First-principles data

At the DFT (r2SCAN) level, FeGaO(PO4) in C2/m shows a maximum magnetic moment on an individual atom of 3.28 μB, a saturation magnetic polarisation J_s of 0.00 T and an energy by which FM order is favored over the best competing order of -33.1 meV per magnetic atom.
According to DFT (PBE), CoV2B2 in Cmmm, no. 65 has a maximum magnetic moment on an individual atom of 1.26 μB, a saturation magnetic polarisation J_s of 0.45 T, a Fermi-level spin polarization magnitude of 2 % and an energy by which FM order is favored over the best competing order of 13 meV per magnetic atom.
According to hybrid DFT (HSE06), KFeF4 in Pmm2 has a maximum magnetic moment on an individual atom of 4.05 μB, a saturation magnetic polarisation J_s of 0.21 T and an energy by which FM order is favored over the best competing order of -70.7 meV per magnetic atom.
According to r2SCAN+U, K2MoCl6 in Fm-3m has a maximum magnetic moment on an individual atom of 1.44 μB, a saturation magnetic polarisation J_s of 0.00 T and an energy by which FM order is favored over the best competing order of -1 meV per magnetic atom.
According to r2SCAN+U, CuNiO2 in C2 has a maximum magnetic moment on an individual atom of 1.64 μB and a saturation magnetic polarisation J_s of 0.00 T.
At the DFT (r2SCAN) level, ReCu3La4O12 in P6_3/mmc, no. 194 (remark: the magnetic order is undecided) shows a maximum magnetic moment on an individual atom of 0.45 μB, a saturation magnetic polarisation J_s of 0.08 T, a Fermi-level spin polarization magnitude of 20 % and an energy by which FM order is favored over the best competing order of 0.0 meV per magnetic atom.
At the DFT (r2SCAN) level, U2O2Te in P-3m1, no. 164 shows a maximum magnetic moment on an individual atom of 2.16 μB, a saturation magnetic polarisation J_s of 0.00 T, a Fermi-level spin polarization magnitude of 0.0 % and an energy by which FM order is favored over the best competing order of -70 meV per magnetic atom.
At the DFT (r2SCAN) level, Cs4CoO2Te in Imm2 shows a maximum magnetic moment on an individual atom of 2.16 μB, a saturation magnetic polarisation J_s of 0.00 T and an energy by which FM order is favored over the best competing order of -2 meV per magnetic atom.
At the r2SCAN+U+rVV10 level, double perovskite MnCoY2O6 shows a maximum magnetic moment on an individual atom of 2.72 μB, a saturation magnetic polarisation J_s of 0.64 T and an energy by which FM order is favored over the best competing order of 9 meV per magnetic atom.
At the r2SCANh level, VO2H in Pc, no. 7 shows a maximum magnetic moment on an individual atom of 1.49 μB, a saturation magnetic polarisation J_s of 0.00 T and an energy by which FM order is favored over the best competing order of -14 meV per magnetic atom.
At the DFT (PBE) level, NaFeO2 in I-42d shows a maximum magnetic moment on an individual atom of 3.23 μB, a saturation magnetic polarisation J_s of 0.00 T and an energy by which FM order is favored over the best competing order of -611 meV per magnetic atom. In the lab, NaFeO2 (R-3m) shows a saturation moment per atom of 1.25 μB (in a saturating field, pulsed-field magnetization to 25 T). In the lab, NaFeO2 (β, Pna21) shows an ordered moment of 4.2 μB (for Fe, 290 K).
According to r2SCAN+U, CrSrF6 in C2/m, no. 12 (remark: the magnetic order is undecided) has a maximum magnetic moment on an individual atom of 1.62 μB, a saturation magnetic polarisation J_s of 0.23 T and an energy by which FM order is favored over the best competing order of 1 meV per magnetic atom.
According to hybrid DFT (HSE06), FeCoCsO4 in I-4, no. 82 has a maximum magnetic moment on an individual atom of 3.59 μB and a saturation magnetic polarisation J_s of 0.00 T.
According to r2SCAN+U, CoAlBO4 in I-4 has a maximum magnetic moment on an individual atom of 2.55 μB, a saturation magnetic polarisation J_s of 0.00 T and an energy by which FM order is favored over the best competing order of -2 meV per magnetic atom.
At the r2SCAN+U+rVV10 level, VMoCl6 in P-62m shows a maximum magnetic moment on an individual atom of 2.08 μB, a saturation magnetic polarisation J_s of 0.00 T and an energy by which FM order is favored over the best competing order of -90 meV per magnetic atom.
At the DFT (r2SCAN) level, K7Ni3O6 in P4/mmm shows a maximum magnetic moment on an individual atom of 1.28 μB.